DFT results

With MACE-MPA-0 (machine-learned potential), we obtain for hexagonal InSn in #194 a wavenumber of the lowest-lying optical phonon at the Brillouin zone centre (negative if imaginary) of 61.98 cm^-1.
With PBEsol, we obtain for monoclinic CN$_{2}$Ta$_{2}$V in #6 a volume per atom of 11 Å3/atom.
Calculations on Heusler LiAg2In in Fm-3m with PET-OMat-S (machine-learned potential) yield a Voigt–Reuss–Hill shear modulus of 19.02 GPa, an E$_{VRH}$ of 51.47 GPa, an elastic tensor component C$_{11}$ of 68.12 GPa, an elastic tensor component C$_{12}$ of 53.54 GPa, an elastic tensor component C$_{44}$ of 35.34 GPa and a ν (Hill average) of 0.353.
Measurements on unstrained Zr0.5Ti0.5O2 (alloy, Pbcn) find a band gap of 3.65 eV (diffuse reflectance at room temperature). Calculations on orthorhombic ordered Zr$_{0.5}$Ti$_{0.5}$O$_{2}$ in #47 ([001] axis strained by +2%, remaining dimensions unchanged) with r²SCAN yield a calculated min. direct gap of 2.225 eV.